## rock-salt NaF [Fm-3m]
PBE+D3(BJ) results
Hill-averaged shear modulus G_H: 31.11 GPa
Hill-averaged Young's modulus: 77.72 GPa
elastic stiffness coefficient c11: 113.3 GPa
elastic stiffness coefficient c12: 20.77 GPa
elastic stiffness coefficient c44: 23.74 GPa
experiment: shear modulus 31.2 GPa (isotropic average of measured elastic constants), Young's modulus 77 GPa (cubic, 293 K, polycrystal average from single-crystal data), C11 97 GPa (cubic, single crystal, 298 K), C12 23.8 GPa (NaCl type, single crystal, 300 K), C44 28.1 GPa (295 K)

## MgZnSe2 [R3m]
MACE-MPA-0 (machine-learned potential) results
Hill-averaged shear modulus G_H: 20.79 GPa
Hill-averaged Young's modulus: 54.88 GPa
elastic stiffness coefficient c11: 84.88 GPa
elastic stiffness coefficient c12: 37.37 GPa
elastic stiffness coefficient c13: 30.26 GPa
elastic stiffness coefficient c33: 92.23 GPa

## LiCuHBr [R3m]
PET-MAD-S 1.6 (machine-learned potential) results
Hill-averaged shear modulus G_H: 12.03 GPa
Hill-averaged Young's modulus: 32.00 GPa
elastic stiffness coefficient c11: 52.04 GPa
elastic stiffness coefficient c12: 21.74 GPa
elastic stiffness coefficient c13: 18.22 GPa
elastic stiffness coefficient c33: 62.53 GPa

## In7P5As2 [C2], C2 ordering, 48% unlike pairs
GFN1-xTB (tight binding) results
Hill-averaged shear modulus G_H: 20.97 GPa
Hill-averaged Young's modulus: 56.63 GPa
Poisson's ratio from the Hill-averaged bulk and shear moduli: 0.350
Vickers hardness (empirical model): 3.167 GPa
longitudinal wave velocity of the polycrystalline aggregate: 4.319 km s⁻¹
polycrystalline transverse sound velocity: 2.074 km s⁻¹

## Sr2PH [P4/mmm], on the lattice of Sr2AsH
PET-MAD-S 1.6 (machine-learned potential) results
Hill-averaged shear modulus G_H: 24.90 GPa
Hill-averaged Young's modulus: 60.05 GPa
elastic stiffness coefficient c11: 75.57 GPa
elastic stiffness coefficient c12: 28.07 GPa
elastic stiffness coefficient c13: 3.47 GPa
elastic stiffness coefficient c33: 85.90 GPa

## Al3As2Sb [Imm2]
PBE results
Hill-averaged shear modulus G_H: 35.41 GPa
Hill-averaged Young's modulus: 88.82 GPa
Poisson's ratio from the Hill-averaged bulk and shear moduli: 0.254
Vickers hardness (empirical model): 5.346 GPa
longitudinal wave velocity of the polycrystalline aggregate: 5.312 km s⁻¹

## HfSF2 [P4/mmm]
PET-OMAD-S (machine-learned potential) results
Hill-averaged shear modulus G_H: 46.40 GPa
Hill-averaged Young's modulus: 120.5 GPa
elastic stiffness coefficient c11: 239.2 GPa
elastic stiffness coefficient c12: 12.02 GPa
elastic stiffness coefficient c13: 15.55 GPa
elastic stiffness coefficient c33: 349.9 GPa

## wurtzite GaN
PBEsol results
Hill-averaged shear modulus G_H: 106.7 GPa
Hill-averaged Young's modulus: 269.3 GPa
elastic stiffness coefficient c11: 343.0 GPa
elastic stiffness coefficient c12: 127.5 GPa
elastic stiffness coefficient c13: 93.18 GPa
experiment: shear modulus 118 GPa, Young's modulus 323 GPa (single crystal, 298 K), C11 390 GPa (single crystal, 300 K), C12 145 GPa (single crystal, 300 K), C13 106 GPa (single crystal, 300 K)

## InAlN2 [R-3m], cell parameters taken from ScAlN2
PBEsol results
Hill-averaged shear modulus G_H: 167.4 GPa
Hill-averaged Young's modulus: 419.7 GPa
elastic stiffness coefficient c11: 500.6 GPa
elastic stiffness coefficient c12: 173.7 GPa
elastic stiffness coefficient c13: 164.4 GPa

## Sr2PbO4 [I4/mmm], at a pressure of 4 GPa
PBE results
Hill-averaged shear modulus G_H: 53.15 GPa
Hill-averaged Young's modulus: 137.7 GPa
elastic stiffness coefficient c11: 199.7 GPa
elastic stiffness coefficient c12: 43.44 GPa
elastic stiffness coefficient c13: 76.65 GPa

## Rb2TaNbO6 [P4/mmm]
PBEsol results
Hill-averaged shear modulus G_H: 127.7 GPa
Hill-averaged Young's modulus: 314.3 GPa
elastic stiffness coefficient c11: 414.7 GPa
elastic stiffness coefficient c12: 84.31 GPa
elastic stiffness coefficient c13: 84.21 GPa

## Zr2HfSiO8 [Cmm2]
MACE-MPA-0 (machine-learned potential) results
Hill-averaged shear modulus G_H: 102.5 GPa
Hill-averaged Young's modulus: 263.7 GPa
Poisson's ratio from the Hill-averaged bulk and shear moduli: 0.286
longitudinal wave velocity of the polycrystalline aggregate: 7.479 km s⁻¹
polycrystalline transverse sound velocity: 4.097 km s⁻¹
θ_D from the mean sound velocity: 598.9 K